Simulation summary

When Sc2InGaO6 (R3, rhombohedral) is calculated with SevenNet-l3i5 (machine-learned potential), the min. optical phonon freq. at Γ (imag. as negative) is 140.3 cm-1.
In experiments on CdSe (P63mc), the volume is 28.05 Å³/atom (diffraction). When wurtzite CdSe is calculated with PW91, the atomic volume is 29.5 Å^3/atom.
We ran PBEsol on VO2 (I4/m) (at 10 GPa) (remark: doubtful: the average over energy may be far from the value at the Fermi level itself, and can even change the other way) and found that its density of states within about 0.4 eV of the Fermi energy is 0.460 states/eV per atom and its spin polarization near EF is 75.04 %.
We ran r2SCAN+D4 on AgSO3 (P21/m, monoclinic) and found that its reciprocal of the direction-averaged inverse hole effective mass is 2.380 m_0.
When unstrained C (P63/mmc) is measured, the volume is 5.66 Å³/atom (diffraction). When lonsdaleite (C) (P63/mmc, hexagonal) ((0001) in-plane biaxial strain of -1%) is calculated with SCC-DFTB (tight binding), the atomic volume is 5.5 Å^3/atom.
When Cu2AlGaS4 (P-3m1) is calculated with PBE (remark: without LO-TO splitting), the ω_max(Γ) is 461 cm-1.
We ran PBE on zinc blende AlAs (+1% biaxial strain in (001), no Poisson relaxation) and found that its reciprocal of the direction-averaged inverse hole effective mass is 0.215 m_0, its E(ε) − E(0) is 2.128 meV per atom and its avg. in-plane stress (+ = tension) is 1.465 GPa.
We ran PBEsol on BAl3N4 (Pm, monoclinic) and found that its computed minimum direct band gap is 4.293 eV.
We ran r2SCAN on Cr7SbO12 (Cm, monoclinic) and found that its maximum spin magnetic moment on a single atom is 3.110 Bohr magnetons.
When TaNbN (P3m1, trigonal) is calculated with PBEsol, the enthalpy of formation is -0.96 eV/atom.
We ran BLYP on SnSiO4 (F-43m) and found that its computed bandgap is 2.57 eV.
In experiments on Se (P3221), the smallest direct gap is 1.95 eV (at an unstated temperature). When trigonal Se (P3221) is calculated with HSE06@PBE, the computed minimum direct band gap is 1.864 eV.